vanadium tungsten carbide (V2WC3) (#190), (10-10) surface, 4.3 Å thick film by PBEsol → vacuum work function 4.3 eV
ordered PtGe0.5Si0.5 (#4), (001) surface, 5.4 Å thick film by PBEsol → vacuum work function 4.8 eV
nickel disilicide (NiSi2), (111) slab, approx. thickness 12 Å, V instead of the outermost Si by PBE → vacuum work function 3.9 eV
Ti2HfCN2 (Imm2), (010) surface, 6.5 Å film by PBEsol → vacuum work function 3.1 eV
Ga3Te2Se, Bi replacing Se (site 1 of 2) in a sheet, with 25% bismuth by PBEsol (remark: doubtful) → vacuum work function 4.9 eV
titanium niobium oxide (TiNbO4) (#113), (100) surface, 4.8 Å thick film by r²SCAN (remark: doubtful) → vacuum work function 4.4 eV
Pt-Pd compound Pt3Pd2 (#12), (001) surface, 8.7 Å thick film by WC → vacuum work function 5.0 eV
Y-In compound Y2In (#194), (11-20) surface, 8.0 Å thick film by vdW-DF-C09 → vacuum work function 3.2 eV
CuAlAsI (#160), atomically thin sheet, 1-layer by PBE+D3(BJ) (remark: doubtful) → vacuum work function 4.3 eV
scandium tantalum germanide (ScTaGe4) (#22), (110) surface, 8.9 Å thick film by PBE → vacuum work function 3.9 eV
AlTaCSi (#160), (11-20) surface, 9.1 Å thick film by AM05 → vacuum work function 3.8 eV
PtSn4 (Ccce), (110) surface, 8.4 Å film by r²SCAN → vacuum work function 4.3 eV; vs observed: PtSn4 (orthorhombic PtSn4, Ccce): work function = 4.7 eV (film, (010) face, photoemission secondary electron cut-off)